Simulation summary

Calculations on rhombohedral WTi4C5 (space group No. 166) (-0.8% equibiaxial strain in (0001)) with MACE-MPA-0 (machine-learned potential) yield a volume of 10.1 Å³/atom. With rev-vdW-DF2, we obtain for trigonal Ge2SbGaTe5 (space group No. 156) a volume of 28.3 Å³/atom. Calculations on trigonal GaIn5PAs5 (space group No. 156) with optB88-vdW yield a volume of 28.5 Å³/atom. With SevenNet-0 (machine-learned potential), we obtain for Sc2AlBiO6 (space group R3) a volume of 12.1 Å³/atom. With DFT-r2SCAN, we obtain for monoclinic Pb2SSe (space group No. 12) a volume of 28.0 Å³/atom. With DFT (LDA), we obtain for orthorhombic Nb2TaBaO6 (space group No. 38) a volume of 12.6 Å³/atom. With DFT-PBEsol, we obtain for monoclinic ReCrS4 (space group No. 10) a volume of 14.6 Å³/atom. With MACE-MPA-0 (machine-learned potential), we obtain for orthorhombic TaBiO4 (space group No. 65) a volume of 14.6 Å³/atom. Experimentally, TaBiO4 (Pnna) has a volume of 13.72 Å³/atom (diffraction). With rVV10, we obtain for Cd2SSe (space group P4/nmm) a volume of 22.6 Å³/atom. Calculations on hexagonal Ag3YSi2 (space group No. 191) with PET-OMat-S (machine-learned potential) yield a volume of 19.0 Å³/atom. With PET-OMat-S (machine-learned potential), we obtain for trigonal Al2GaIn3N6 (space group No. 156) a volume of 13.5 Å³/atom. With PET-OMAD-S (machine-learned potential), we obtain for cubic Pd2LiSi (space group No. 225) a volume of 12.6 Å³/atom. With DFT-PBEsol, we obtain for tetragonal Ga2IrMn (space group No. 123) (under uniaxial strain of +0.5% in the [100] direction) a volume of 13.4 Å³/atom. With DFT-PBEsol, we obtain for tetragonal Sn5S4Te (space group No. 87) a volume of 25.1 Å³/atom. With DFT-PBE, we obtain for tetragonal HfSnPb2O6 (space group No. 123) a volume of 14.2 Å³/atom. Calculations on Al2CoO4 spinel (under uniaxial strain of -3.6% in the [110] direction) with DFT (LDA) yield a volume of 9.0 Å³/atom. With RPBE+U, we obtain for SrTiO3 (space group P4mm) a volume of 12.7 Å³/atom. In the lab, SrTiO3 (Pm-3m) shows a volume of 11.91 Å³/atom (diffraction). Calculations on rhombohedral AlGa2InO6 (space group No. 146) with DFT-r2SCAN yield a volume of 10.0 Å³/atom. With DFT-PBEsol, we obtain for Al4HfZrC5 (space group R3m) (+1.5% biaxial strain in the (0001) plane) a volume of 12.1 Å³/atom. Calculations on orthorhombic Mo3Nb (space group No. 65) with DFT-PBE yield a volume of 16.3 Å³/atom. Calculations on tetragonal TaRuPb2O6 (space group No. 123) with MACE-MPA-0 (machine-learned potential) yield a volume of 13.4 Å³/atom. Calculations on monoclinic SnSi3CGe3 (space group No. 8) with GFN1-xTB (tight binding) yield a volume of 20.1 Å³/atom. Calculations on α-quartz SiO2 with DFT-PBEsol yield a volume of 12.8 Å³/atom. When SiO2 (P3121) is measured, the volume is 12.55 Å³/atom (diffraction). With PET-MAD-S 1.6+D3(BJ) (machine-learned potential), we obtain for rhombohedral Al5P3Sb2 (space group No. 160) a volume of 23.5 Å³/atom.